Calculated properties

monoclinic Pt3RuSiGe3 (No. 6) by PET-OMat-S (machine-learned potential) → compression modulus 160 GPa
WMoSi4 (P2) by SevenNet-0 (machine-learned potential) → compression modulus 205 GPa
trigonal NiCuAl (No. 156) by PET-OMat-S (machine-learned potential) → compression modulus 134 GPa
orthorhombic CuNb (No. 63) by PET-MAD-S 1.6 (machine-learned potential) → compression modulus 165 GPa
orthorhombic Mn3Fe3Ga2 (No. 38) by SevenNet-0 (machine-learned potential) → compression modulus 94 GPa
Hf5SiN8 (F-43m) by DFT (PBE) → compression modulus 224 GPa
monoclinic NbW6 (No. 12) by PET-OMAD-S (machine-learned potential) → compression modulus 272 GPa
GaAl6PAs6 (Imm2) by PET-OMAD-S+D3(BJ) (machine-learned potential) → compression modulus 74 GPa
trigonal InAl2As2Bi (No. 156) by DFT (PBEsol) → compression modulus 50 GPa
Sn (P63/mmc) by DFT (PBEsol) → compression modulus 42 GPa; vs lab value: Sn (I41/amd): bulk modulus = 52 GPa
trigonal Cd2HgZnSe4 (No. 156) by SevenNet-0 (machine-learned potential) → compression modulus 45 GPa
β-mercury sulfide (No. 216), keeping the CdS lattice by BLYP → compression modulus 52 GPa; vs lab value: unstrained HgS (cinnabar, P3121): bulk modulus = 19.4 GPa (powder, compressibility data)
cubic TiGe (No. 216), keeping the SnGe lattice by DFT (PBE) → compression modulus 27 GPa
rhombohedral NiCrO3 (No. 146) by PET-OMat-S (machine-learned potential) (remark: doubtful) → compression modulus 180 GPa
Be2TeS (P-4m2) by DFT (PBE) → compression modulus 70 GPa
trigonal ZrSiC2 (No. 156) by SevenNet-0 (machine-learned potential) (remark: doubtful: the cell is unstable against strain in DFT) → compression modulus 198 GPa
rock-salt SiC (Fm-3m) by DFT (PBE) → compression modulus 247 GPa; vs lab value: SiC (B3, F-43m): bulk modulus = 211 GPa (derived from elastic constants)
monoclinic In2GaYN4 (No. 6) by DFT (PBEsol) → compression modulus 136 GPa
zinc-blende ZnS (No. 216) by DFT-LDA → compression modulus 82 GPa; vs lab value: bulk modulus = 76.9 GPa (zincblende, experimental value quoted from literature)
tetragonal BaPd2Sb2 (No. 123) by PET-OMat-S (machine-learned potential) → compression modulus 56 GPa
trigonal SiSSe (No. 156) by MACE-MPA-0+D3(BJ) (machine-learned potential) → compression modulus 48 GPa
rhombohedral K4PbP2 (No. 166) by DFT (PBEsol) → compression modulus 15 GPa
trigonal B2NP (No. 156) by PET-OMAD-S (machine-learned potential) → compression modulus 214 GPa
CaMg2Sb2 (P-3m1) by MACE-MPA-0+D3(BJ) (machine-learned potential) → compression modulus 44 GPa